- HfTiNb2Ru4 in P4/mmm: DFT-PBE shear modulus 62.1 GPa, E 170 GPa
- Gd$_2$In$_8$Ir in #123: DFT-r2SCAN shear modulus 36.6 GPa, E 94 GPa
- Sc$_2$Se$_3$ in #70: r2SCAN+rVV10 shear modulus 37 GPa, E 91 GPa
- Re4Os5Pd in Amm2, no spin: DFT-r2SCAN shear modulus 235 GPa, E 589 GPa
- La3Mg4Cd4 in R-3m: DFT-r2SCAN shear modulus 19.5 GPa, E 51.1 GPa
- NaORb in #129: DFT-PBE shear modulus 12.8 GPa, E 34 GPa
- Cl$_4$La$_2$MnO$_2$ in #115: r2SCAN+rVV10 shear modulus 19 GPa, E 50 GPa
- Fe4As3P2S3 in P1: DFT-r2SCAN shear modulus 121.1 GPa, E 282 GPa
- BLiOs in #62, no spin: DFT-r2SCAN shear modulus 68 GPa, E 180 GPa
- Cl$_4$PdRb$_2$ in #123: r2SCAN+rVV10 shear modulus 9 GPa, E 23 GPa
- Gd$_2$RhTl$_8$ in #123: DFT-r2SCAN shear modulus 23.6 GPa, E 62 GPa
- LiNiSi$_2$ in #63: DFT-r2SCAN shear modulus 66 GPa, E 166 GPa
- LaSi$_2$YZn$_2$ in #119, no spin: DFT-r2SCAN shear modulus 61 GPa, E 148 GPa
- K3Os2O7 in I4/mmm: DFT-r2SCAN shear modulus 55 GPa, E 142 GPa
- HgTe in #223: r2SCAN+rVV10 shear modulus 4 GPa, E 12 GPa; vs experiment: HgTe (F-43m): shear modulus = 14.7 GPa, Young's modulus = 39.4 GPa (290 K, Hill average from single-crystal stiffnesses)
- Au$_3$IrZn$_5$ in #107: DFT-r2SCAN shear modulus 33 GPa, E 93 GPa
- Na$_3$NbO$_4$ in #31: DFT-r2SCAN shear modulus 16 GPa, E 44 GPa
- Si6C8N3F15 in P3: r2SCAN+rVV10 shear modulus 33 GPa, E 83 GPa
- BaHgSe$_2$ in #36: r2SCAN+rVV10 shear modulus 16 GPa, E 40 GPa
- MnN$_2$W in #57: DFT-r2SCAN shear modulus 129 GPa, E 333 GPa
- CsTe2O6 in R-3m: DFT-r2SCAN shear modulus 74 GPa, E 183 GPa
- Mg3B2O2 in R-3m: DFT-PBE shear modulus 104 GPa, E 253 GPa
- Mn2O3(OH) in P21/m: r2SCAN+U shear modulus 97 GPa, E 238 GPa
- B$_2$BaO$_6$Si in #1: DFT-r2SCAN shear modulus 46 GPa, E 116 GPa